Simulation summary

At the PBEsol level, rhombohedral NbZr<sub>3</sub>O<sub>8</sub> (No. 166) shows a volume of 10.7 Å3/atom.

According to PBEsol, TiBi2AlO6 (R-3) (+2.4% biaxial strain in the (0001) plane) has a volume of 11.8 Å3/atom.

Experiment gives ZnGeN2 (Pna21) a volume of 11.40 Å³/atom (diffraction). According to PBE+D3, rhombohedral zinc germanium nitride (No. 160) has a volume of 11.9 Å3/atom.

According to LDA, rhombohedral InSbSeTe<sub>2</sub> (No. 160) (-0.75% axial strain in the [1-100] direction) has a volume of 28.3 Å3/atom.

According to PBE+U, trigonal rubidium iron molybdate (No. 164) has a volume of 18.6 Å3/atom.

In experiments on SrO2 (I4/mmm), the volume is 13.76 Å³/atom (diffraction). According to r2SCAN, tetragonal strontium peroxide (No. 139) has a volume of 14.0 Å3/atom.

Experiment gives Y (P63/mmc) a volume of 33.18 Å³/atom (diffraction). At the LDA level, hcp yttrium (No. 194) shows a volume of 29.9 Å3/atom.

At the PBE+D3(BJ)+U level, tetragonal Sn<sub>3</sub>ZnO<sub>4</sub> (No. 99) (at p = 6 GPa) shows a volume of 15.0 Å3/atom.

According to PW91, orthorhombic Ta<sub>2</sub>HfC<sub>3</sub> (No. 71) (ε<sub>biax</sub> = -0.5% in the (001) plane) has a volume of 11.6 Å3/atom.

According to PET-OMAD-S (machine-learned potential), tetragonal K<sub>2</sub>SbNbO<sub>6</sub> (No. 123) (ε<sub>biax</sub> = -2.4% in the (001) plane) has a volume of 12.2 Å3/atom.

According to PBE+D3(BJ), WVS4 (R3m) has a volume of 16.8 Å3/atom.

According to PBE, Ga2NSb (P-4m2) has a volume of 19.6 Å3/atom.